1. rhombohedral Ca6TeO6(O2)3 (R-3): HSE06 theoretical band gap 4.1 eV
2. tetragonal Ca2ZnN2 (I4/mmm): HSE06 theoretical band gap 1.6 eV; vs measured: band gap 1.6 eV (crystalline Ca2ZnN2, powder)
3. orthorhombic TlGeI3 (Pnma): r2SCAN+rVV10 theoretical band gap 2.1 eV
4. KMgSb (P4/nmm): HSE06 theoretical band gap 1.9 eV